We ran MACE-MPA-0 (machine-learned potential) on CoPtNi2Si4 (I4mm, #107) (biaxial ε_∥ = +1.2%, (001) plane) and found that its cell volume per atom is 12.5 A^3/atom.

When CO2 (P42/mnm, #136) is calculated with SCAN+rVV10, the ΔE (vs. Pnma phase) is -4.88 meV/atom.

When Hf2SnGeO8 (I-4m2, #119) is calculated with PBEsol, the cell volume per atom is 12.2 A^3/atom.

We ran SevenNet-l3i5 (machine-learned potential) on RhBi2 (C2/m, #12) and found that its cell volume per atom is 25.8 A^3/atom. Experiment gives RhBi2 (P21/c) a volume of 24.14 Å³/atom (diffraction).

When NiTaF6 (Fm-3m, #225) (lattice fixed to that of PdTaF6) is calculated with r2SCAN, the average DOS within approximately ±0.2 eV of the Fermi level is 1.605 states/eV per atom, the spin polarization around the Fermi energy is -69.90 % and the maximum local spin moment is 1.081 μ_B.

We ran WC on CuAu-type NiPt ([001], [100] shear strain component = +4.5%) and found that its average DOS within approximately ±0.2 eV of the Fermi level is 1.532 states/eV per atom, its ⟨v_F⟩ is 3.126 10⁵ m/s, its spin polarization around the Fermi energy is -45.63 %, its maximum local spin moment is 0.702 μ_B, its strain energy is 11.00 meV/atom and its τ is 5.930 GPa. In the lab, unstrained Ni0.5Pt0.5 (alloy, Fm-3m) shows an ordered moment of 0.28 μB (for Ni, magnetic diffuse neutron scattering).

We ran HSE06 on Cs3RbOBr2 (Immm) and found that its calculated energy band gap is 1.75 eV.

When La3Ga5SnO14 (P321, #150) (biaxial ε_∥ = -3%, (0001) plane) is calculated with PET-OMAD-S (machine-learned potential), the cell volume per atom is 13.1 A^3/atom. Experimentally, unstrained La3Ga5SnO14 (P321) has a volume of 13.19 Å³/atom (diffraction).

We ran SevenNet-l3i5 (machine-learned potential) on Ba3CaAg4Se2Te2F4 (I4mm) (+0.8% biaxial strain in the (001) plane) and found that its strain energy is 0.443 meV/atom and its avg. in-plane stress (+ = tension) is 0.372 GPa.

When SrMnSb2 (P4/nmm, #129) ((001) plane strained biaxially by +1.5%, remaining dimensions unchanged) is calculated with HISS, the magnetization M is 0.00 Bohr magnetons per atom.

We ran AM05 on Y3PSb2 (P-3m1, #164) (biaxial ε_∥ = +1.5%, (0001) plane) and found that its cell volume per atom is 26.7 A^3/atom.

When Cd3HgS3Se (Amm2) is calculated with PBEsol+U, the electron effective mass m* is 0.05 m_0.

When Cu2CoS3 (Pmmn, #59) ([001] axis strained uniaxially by +1%) is calculated with r2SCAN, the cell volume per atom is 17.9 A^3/atom.

When Li2CaAg2P2 (R-3m, #166) (biaxial ε_∥ = -0.8%, (10-10) plane) is calculated with PBEsol, the average DOS within approximately ±0.2 eV of the Fermi level is 0.130 states/eV per atom, the strain energy is 0.883 meV/atom and the avg. in-plane stress (+ = tension) is -0.934 GPa.

We ran rev-vdW-DF2 on Ti3Se5Te (R3) (on the lattice of Hf3Se5Te) and found that its calculated energy band gap is 0.00 eV.

When NaCl3 (R-3m) is calculated with PBEsol (remark: doubtful), the directionally averaged hole effective mass (harmonic mean) is 2.338 m_0.

When HfNiGe2 (Pmn21) (+3% biaxial strain in the (100) plane) is calculated with r2SCAN, the unit-cell parameter a is 3.804 Å, the lattice parameter b is 6.251 Å, the lattice constant c is 5.602 Å, the mass density is 9.536 g cm⁻³, the mean nearest-neighbour distance is 2.461 Å and the shortest bond length from Ge to its first coordination sphere is 2.361 Å.

When D022 TaPd3 (I4/mmm, #139) (at 10 GPa) is calculated with PBEsol, the cell volume per atom is 14.4 A^3/atom. In the lab, TaPd3 (I4/mmm) at ambient pressure shows a volume of 15.01 Å³/atom (diffraction).

We ran PET-OMat-S (machine-learned potential) on ErAuCu4 (F-43m, #216) and found that its cell volume per atom is 14.8 A^3/atom.

We ran PBEsol on NaInTiF6 (P312) and found that its C33 is 25.16 GPa, its C44 is 10.01 GPa, its Voigt-Reuss-Hill Poisson ratio ν_VRH is 0.354, its aggregate compressional wave velocity V_P is 3.331 km/s, its transverse sound velocity v_t of the polycrystalline aggregate is 1.581 km/s and its θ_D from the mean sound velocity is 206.4 K.

We ran LDA on Ca2TaO4 (I4/mmm, #139) (lattice fixed to that of Sr2TaO4) and found that its average DOS within approximately ±0.2 eV of the Fermi level is 0.389 states/eV per atom.

When Ga7AlSe5S3 (P3m1, #156) ([1-100], [11-20] shear strain component = +6.75%) is calculated with HSE06+D3, the mean nearest-neighbour distance is 2.385 Å, the shortest bond length from Se to its first coordination sphere is 2.406 Å and the longest center-to-vertex distance in the Se coordination polyhedron is 2.459 Å.

We ran LAK on CuCr2Se4 (Fd-3m) (-2.25% uniaxial strain along [111]) and found that its magnetization M is 0.75 Bohr magnetons per atom. When unstrained CuCr2Se4 (Fd-3m) is measured, the saturation moment per atom is 0.7157 μB (single crystal, magnetization).

When MoCo5 (Cmmm, #65) (biaxial ε_∥ = -1.5%, (100) plane) is calculated with MACE-MPA-0 (machine-learned potential), the strain energy is 5.623 meV/atom and the avg. in-plane stress (+ = tension) is -5.546 GPa.